Li2NiMn2O5 (Immm, no. 71) by r2SCAN+U → cell volume per atom 9.1 Å^3/atom
Co2(AsO4)F (I41/amd) by r2SCAN+rVV10 → cell volume per atom 12.1 Å^3/atom
LaMnGa2Al (I-4m2, no. 119) by r2SCAN → cell volume per atom 20.1 Å^3/atom
Rh2CrSb (I4/mmm) by PBE → cell volume per atom 15.4 Å^3/atom
Cs2MgBr4 (I4/mmm) by r2SCAN+rVV10 → cell volume per atom 35.9 Å^3/atom
SrCaI4 (I-4m2) by r2SCAN+rVV10 → cell volume per atom 44.6 Å^3/atom
Na7Re2N7 (R3, no. 146), no spin by r2SCAN → cell volume per atom 19.1 Å^3/atom
Ho3Ir2Cu4Si6 (I4/mmm) by r2SCAN → cell volume per atom 15.7 Å^3/atom
TlAuI2 (I4/mcm, no. 140) by HSE06 → cell volume per atom 40.3 Å^3/atom
Tl2Cd2Hf3S9 (C2/m, no. 12) by r2SCAN+rVV10 → cell volume per atom 22.5 Å^3/atom
Li5MnN4 (P-4m2, no. 115) by r2SCAN → cell volume per atom 9.8 Å^3/atom
RbCuSb2Se3S (Cmcm, no. 63) by r2SCAN+rVV10 → cell volume per atom 25.8 Å^3/atom
Sr2CoTi2O7 (C2/c, no. 15) by r2SCAN+U → cell volume per atom 13.4 Å^3/atom
SnReF8 (Cmmm, no. 65) by r2SCAN → cell volume per atom 12.8 Å^3/atom
6H-RbNiF3 by r2SCAN+U → cell volume per atom 14.1 Å^3/atom [experiment: volume = 14.10 Å³/atom (diffraction)]
CuCrF6 (R-3, no. 148) by r2SCAN → cell volume per atom 11.1 Å^3/atom
ScHf2 (Fd-3m, no. 227) by PBE → cell volume per atom 24.3 Å^3/atom
MnBeB (Cmcm, no. 63) by r2SCAN → cell volume per atom 7.9 Å^3/atom
H2Cl2O5 (P21/m) by r2SCAN+D4 → cell volume per atom 14.3 Å^3/atom
PbLuAuSe3 (Cmcm, no. 63) by rev-vdW-DF2 → cell volume per atom 24.3 Å^3/atom
ternary skutterudite Co2Ge3Te3 by r2SCAN → cell volume per atom 20.7 Å^3/atom
TbBe2H2 (P-3m1, no. 164) by PBE → cell volume per atom 10.5 Å^3/atom
K4SBr2 (R-3m, no. 166) by r2SCAN+rVV10 → cell volume per atom 34.4 Å^3/atom
CsK2Ag3Bi2 (R-3m, no. 166) by r2SCAN+rVV10 → cell volume per atom 32.8 Å^3/atom
MgMoB3 (Cmcm, no. 63), no spin by r2SCAN → cell volume per atom 9.6 Å^3/atom
Ti4P7 (Pm) by r2SCAN → cell volume per atom 15.0 Å^3/atom
CoTiAs2O6 (R3, no. 146) by r2SCAN+U → cell volume per atom 14.2 Å^3/atom
NaVCl3 (Cmcm, no. 63) by r2SCAN+U+rVV10 → cell volume per atom 24.1 Å^3/atom
Rb2Cu4TeS3 (P4/mmm, no. 123) by r2SCAN → cell volume per atom 21.7 Å^3/atom
Y6FeSb2 (P-62m) by r2SCAN → cell volume per atom 27.5 Å^3/atom [experiment: volume = 26.85 Å³/atom (diffraction)]
ZnGaAlTe4 (I-4) by r2SCAN+rVV10 → cell volume per atom 30.2 Å^3/atom
KRh2P2 (I4/mmm, no. 139) by HSEsol → cell volume per atom 19.4 Å^3/atom [experiment: volume = 19.59 Å³/atom (diffraction)]